DFT results

Crystal & Space group & System & lab value & Functional & Remark & Result \\
\hline
Ru3RhCo6 & P3m1 & +3% uniaxial strain along [1-100] & - & GGA-PBEsol & - & electron spin polarization in an energy window around E_F -9.62 %; maximum local spin moment 1.684 μ_B; stress along the uniaxial loading direction (positive for tension) 10.80 GPa \\
Mo1 O6 V2 & P-31m, No. 162 & lattice fixed to that of Ta2MoO6 & - & r²SCAN & - & electron spin polarization in an energy window around E_F 100 % \\
Mo1 Re1 S4 & P-6m2, No. 187 & - & - & vdW-DF-cx & - & electron spin polarization in an energy window around E_F 10.86 %; maximum local spin moment 0.280 μ_B \\
YbMn2Ge2 & I4/mmm & -0.8% biaxial strain in the (001) plane & unstrained YbMn2Ge2 (I4/mmm): ordered moment = 3.03 μB (powder, for Mn, 10 K, neutron diffraction) & GGA-PBEsol & not the ground state; 4f moments left out & electron spin polarization in an energy window around E_F -18.62 %; maximum local spin moment 2.077 μ_B; strain-induced change in total energy 1.292 meV per atom; average in-plane stress (tensile positive) -1.277 GPa \\
Cu1 F6 Rb1 Sc1 & P312, No. 149 & - & - & rev-vdW-DF2 & - & electron spin polarization in an energy window around E_F -100 %; maximum local spin moment 0.741 μ_B \\
Mn3 O4 Sr1 & P4/mmm, No. 123 & - & - & r²SCAN & doubtful & electron spin polarization in an energy window around E_F -8.43 % \\
Hf2 Mo1 S6 & R-3, No. 148 & under 2 GPa pressure & - & LDA (VWN) & - & electron spin polarization in an energy window around E_F 19.92 %; maximum local spin moment 0.626 μ_B \\
Al4 Co1 Ir1 Ni2 & Cm, No. 8 & - & - & r²SCAN & - & electron spin polarization in an energy window around E_F -10.54 %; maximum local spin moment 1.175 μ_B \\
Al5 Cu4 Mn1 & P4/mmm, No. 123 & lattice fixed to that of MnCu4Zn5 & - & GGA-PBEsol & doubtful & electron spin polarization in an energy window around E_F -21.53 %; magnetocrystalline anisotropy K per atom (K > 0 for an easy axis) 0.031 meV per atom; MAE per unit volume (positive for easy-axis anisotropy) 0.404 MJ/m³ \\
pyrite-type MnTe2 & Pa-3 & - & - & LDA (VWN) & doubtful: differences from other cells or methods may come from unequal k-meshes, smearings or other settings & electron spin polarization in an energy window around E_F -33.22 % \\
C2 Os1 U2 & I4/mmm, No. 139 & - & - & r²SCAN & doubtful & electron spin polarization in an energy window around E_F 58.37 % \\
Fe5Te8 & C2/m & on the lattice of V5Te8 & - & GGA-PBEsol & - & electron spin polarization in an energy window around E_F -37.98 %; maximum local spin moment 2.071 μ_B \\
Sc3CoPt2 & P4/mmm & +1.5% biaxial strain in the (001) plane, other dimensions held & - & LDA & doubtful & electron spin polarization in an energy window around E_F -5.31 %; maximum local spin moment 0.285 μ_B \\
Mn6NiBi2 & P-62m & - & - & GGA-PBEsol & doubtful & electron spin polarization in an energy window around E_F 20.79 % \\
Nb2MoReS8 & P3m1 & - & - & rVV10 & doubtful: the cells may be in different spin or electronic states, so their differences needn't come from the stated change & electron spin polarization in an energy window around E_F -0.47 % \\
Br2 Cl4 Cs1 Ir1 Rb1 & I-4m2, No. 119 & under biaxial strain of +1.2% in the (001) plane & - & GAM & - & electron spin polarization in an energy window around E_F -90.91 %; maximum local spin moment 0.603 μ_B; strain-induced change in total energy 0.126 meV per atom; average in-plane stress (tensile positive) 0.169 GPa \\
MnCo2Al & Fm-3m & - & - & GGA-PBEsol & - & electron spin polarization in an energy window around E_F 67.59 %; maximum local spin moment 2.600 μ_B \\
Cr2Ga2Se5 & P-3m1 & - & - & HSE & doubtful & electron spin polarization in an energy window around E_F 86.04 % \\
Ge2 Mn2 Tm1 & I4/mmm, No. 139 & under biaxial strain of +3% in the (110) plane & unstrained Ge2 Mn2 Tm1 (I4/mmm): ordered moment = 6.63 μB (polycrystal, for Tm, 2 K, neutron powder diffraction) & GGA-PBEsol & - & electron spin polarization in an energy window around E_F -79.14 %; maximum local spin moment 2.138 μ_B; strain-induced change in total energy 20.03 meV per atom; average in-plane stress (tensile positive) 6.197 GPa \\
Mo1 S6 Ti1 V1 & P3m1, No. 156 & - & - & r²SCAN+D3(BJ) & - & electron spin polarization in an energy window around E_F -22.04 %; maximum local spin moment 0.991 μ_B \\
ordered EuMg0.5Zn0.5Al3 & C222, No. 21 & under biaxial strain of +3% in the (100) plane & - & HSE & - & electron spin polarization in an energy window around E_F -1.03 %; maximum local spin moment 6.991 μ_B; strain-induced change in total energy 15.59 meV per atom; average in-plane stress (tensile positive) 3.591 GPa \\
Bi2 Eu2 O1 Yb2 & I4/mmm, No. 139 & under biaxial strain of +3% in the (001) plane & - & GGA-PBEsol & 4f moments left out & electron spin polarization in an energy window around E_F 98.10 %; maximum local spin moment 6.623 μ_B; strain-induced change in total energy 16.15 meV per atom; average in-plane stress (tensile positive) 3.293 GPa \\
Co3 Cr2 & I4/mmm, No. 139 & under 5 GPa pressure & - & GGA-PBEsol & doubtful & electron spin polarization in an energy window around E_F -13.73 %; maximum local spin moment 0.251 μ_B \\
CsMnF6 & R-3m & on the lattice of CsReF6 & - & mTASK & - & electron spin polarization in an energy window around E_F 100 %; maximum local spin moment 2.402 μ_B \\
Al5 Co2 Ni2 Pt1 & R3m, No. 160 & - & - & r²SCAN & doubtful & electron spin polarization in an energy window around E_F -1.04 %; maximum local spin moment 1.267 μ_B \\
Co3 Mn1 & P4/mmm, No. 123 & - & Co0.75Mn0.25 (alloy, Fm-3m): ordered moment = 0.6 μB (for Co, average moment) & GGA-PBEsol & - & electron spin polarization in an energy window around E_F -28.11 %; maximum local spin moment 2.631 μ_B \\
Ge1 Ni1 S3 & P-31m, No. 162 & - & - & rev-vdW-DF2 & - & electron spin polarization in an energy window around E_F 24.39 %; maximum local spin moment 0.272 μ_B \\
Co3 Hf2 Y1 & P4/mmm, No. 123 & - & - & GGA-PBEsol & - & electron spin polarization in an energy window around E_F -8.33 %; MAE per unit volume (positive for easy-axis anisotropy) -0.335 MJ/m³ \\
SrCoCdGa2 & P4/mmm & on the lattice of SrCoZnGa2 & - & r²SCAN & - & electron spin polarization in an energy window around E_F 51.86 %; maximum local spin moment 0.822 μ_B \\
As2 Cr1 Se6 & R3, No. 146 & - & - & r²SCAN+rVV10 & doubtful: the average over energy may be far from the value at the Fermi level itself, and can even change the other way & electron spin polarization in an energy window around E_F 69.74 % \\
As2 Mn1 Se2 & P-3m1, No. 164 & - & - & rMS-RPBEl & doubtful & electron spin polarization in an energy window around E_F -21.40 % \\
Co1 F6 Ga1 & R-3, No. 148 & - & - & GGA-PBEsol & - & electron spin polarization in an energy window around E_F -100 %; maximum local spin moment 3.111 μ_B \\